Simulation summary

According to GGA-PBEsol, MnSn$_{2}$ (space group I4/mcm) (remark: in its own antiferromagnetic order) has a net magnetic moment of 0.00 μB per atom.
In experiments on MgTiO3 (R-3), the highest zone-centre phonon is 714 cm⁻¹ (powder, 293 K, Raman spectroscopy). According to vdW-DF-cx, geikielite (MgTiO$_{3}$) (remark: without LO-TO splitting) has a highest zone-center phonon frequency of 699 cm⁻¹.
As measured, Be2B (Fm-3m) has a bulk modulus of 124 GPa (298 K, adiabatic). At the r²SCAN level, antifluorite Be2B (space group Fm-3m) shows a bulk modulus of 147 GPa.
Experiment gives FeAl2O4 (Fd-3m) a = 8.135 Å (hercynite (spinel)). At the HSE level, hercynite (FeAl$_{2}$O$_{4}$) shows a lattice constant a of 8.139 Å.
Experimentally, TiF3 (R-3c) has a formation enthalpy of -343.1 kcal/mol (298 K). According to RPBE, rhombohedral TiF$_{3}$ (space group R$\bar{3}$c) has a formation energy of -3.25 eV per atom.
Experiment gives ZnO (P63mc) a = 3.25, c = 5.204 Å (bulk). According to r2SCAN+rVV10, wurtzite ZnO has a lattice constant a of 3.226 Å and a lattice constant c of 5.194 Å.
At the revPBE+D3 level, USi$_{3}$ (space group Pm$\bar{3}$m) shows a net magnetic moment of 0.00 μB per atom.
In the lab, FeNi3 (Pm-3m) shows a saturation moment per atom of 1.22 μB (single crystal, 300 K, atomically ordered, volume magnetization). According to OFR2, awaruite (FeNi$_{3}$) has a net magnetic moment of 1.23 μB per atom.
At the revPBE+D3 level, Bi$_{2}$Ga$_{4}$O$_{9}$ (space group Pbam) shows an isotropic shear modulus of 51.1 GPa, an isotropic Young's modulus of 129 GPa, an isotropic Poisson's ratio of 0.261, an elastic constant C11 of 119 GPa, an elastic constant C12 of 66.0 GPa and an elastic constant C13 of 52.6 GPa.
Measurements on Cs2MgSn3Se8 (P212121) find a volume of 33.29 Å³/atom (293 K, diffraction). According to B3LYP, Cs$_{2}$MgSn$_{3}$Se$_{8}$ (space group P2$_{1}$2$_{1}$2$_{1}$) (remark: it relaxed far from the starting structure) has a volume of 41.2 Å³ per atom.
According to HSEsol, brucite Mg(OH)$_{2}$ (space group P$\bar{3}$m1) has a calculated least direct gap of 6.35 eV.
According to rVV10, ordered GaSn$_{0.5}$Ge$_{0.5}$S$_{3}$ (space group Fdd2) has a formation energy of -0.53 eV per atom.
Experiment gives NaVO3 (C2/c) a formation enthalpy of -1150 kJ/mol, or -2.38 eV/atom. According to revTPSS, α-NaVO$_{3}$ (space group C2/c) has a formation energy of -2.26 eV per atom.
Experiment gives YAlO3 (perovskite, Pnma) a formation enthalpy of -3.7589 eV/atom (298 K). At the rev-vdW-DF2 level, hexagonal YAlO$_{3}$ shows a formation energy of -3.44 eV per atom.
As measured, CaTe (Fm-3m) has a formation enthalpy of -263.6 kJ/mol (B1, 298.15 K). According to rev-vdW-DF2, rock-salt CaTe has a formation energy of -1.71 eV per atom.
As measured, CeRu2Si2 (I4/mmm) has a C11 of 214.5 GPa (tetragonal ThCr2Si2-type, 300 K, elastic constants reported in earlier work), a C12 of 67 GPa (tetragonal ThCr2Si2-type, 300 K, elastic constants reported in earlier work) and a C13 of 80.6 GPa (tetragonal ThCr2Si2-type, 300 K, elastic constants reported in earlier work). At the AM05 level, CeRu2Si2 (space group I4/mmm) shows an isotropic shear modulus of 79.3 GPa, an isotropic Young's modulus of 205 GPa, an isotropic Poisson's ratio of 0.292, an elastic constant C11 of 261 GPa, an elastic constant C12 of 159 GPa and an elastic constant C13 of 100 GPa.
Experiment gives ScPt (Pm-3m) a formation enthalpy of -209.6 kJ/mol. At the optB86b-vdW level, B2 ScPt (space group Pm$\bar{3}$m) shows a formation energy of -1.26 eV per atom.
Measurements on BiMn2O5 (Pbam) find a = 7.53, b = 8.528, c = 5.754 Å (orthorhombic Pbam, phase P1 (magnetic ground state), 10 K, synchrotron powder XRD, on the paper's own axes). According to HSE, BiMn2O5 (space group Pbam) has a lattice constant a of 7.607 Å, a lattice constant b of 8.510 Å and a lattice constant c of 5.731 Å.
According to HSE06, corrected for spin-orbit coupling, MoPt (space group Pmma) has a formation energy of -0.35 eV per atom.
Experiment gives CaWO4 (I41/a) a static permittivity of 10 (ceramic, microwave frequency, sintered 1150 C). According to B3LYP, scheelite-type CaWO$_{4}$ has a static dielectric constant of 10.5.
According to rev-vdW-DF2, SrHI$_{3}$O$_{9}$ (space group P2$_{1}$/c) has a calculated least direct gap of 3.03 eV.
In the lab, V2O3 (R-3c) shows a = 4.954, c = 13.989 Å (295 K, powder XRD). At the vdW-DF-cx level, corundum-type V$_{2}$O$_{3}$ shows a lattice constant a of 4.793 Å and a lattice constant c of 14.242 Å.
As measured, PbBrF (P4/nmm) has a volume of 22.10 Å³/atom (diffraction). According to OFR2, PbBrF (space group P4/nmm) has a volume of 21.7 Å³ per atom.
In the lab, YPtSb (F-43m) shows a band gap of 0.16 eV (high-temperature resistivity). At the r2SCAN+rVV10 level, half-Heusler YPtSb shows a calculated least direct gap of 0.55 eV.
In the lab, YNiC2 (Cm) shows a Debye temperature of 620 K (polycrystal, calorimetric, relaxation calorimetry). According to rVV10, YNiC$_{2}$ (space group Amm2) has a longitudinal speed of sound of 6.90 km/s, a transverse speed of sound of 4.00 km/s and a Debye temperature of 565 K.
Experiment gives BaF2 (Fm-3m) an electronic permittivity of 2.18. According to RPBE, frankdicksonite (BaF$_{2}$) has an electronic permittivity of 2.27.
In experiments on AgAsSe2 (R-3m), the volume is 22.54 Å³/atom (diffraction). At the revPBE level, AgAsSe$_{2}$ (space group R$\bar{3}$m) shows a volume of 22.4 Å³ per atom.
At the HSE level, RhSi (space group P21/c) shows a calculated band gap of 0.00 eV.
As measured, Co2B (I4/mcm) has an ordered moment of 0.81 μB (single crystal, for Co, magnetometry). According to AM05, Co$_{2}$B (space group I4/mcm) has a spin moment of Co of 0.92 μB.
At the LAK level, Sr$_{2}$Si$_{5}$N$_{8}$ (space group Pmn2$_{1}$) shows a formation energy of -1.31 eV per atom.
At the vdW-DF2 level, Pr$_{3}$Ga$_{3}$Ge$_{2}$O$_{10}$S$_{3}$ (space group P$\bar{6}$2c) shows a formation energy of -2.28 eV per atom.
In experiments on Tl (P63/mmc), the bulk modulus is 35.9 GPa (300 K). According to BLYP, Reuss's bound, as under hydrostatic pressure, Tl (space group P6$_{3}$/mmc) has a bulk modulus of 17 GPa.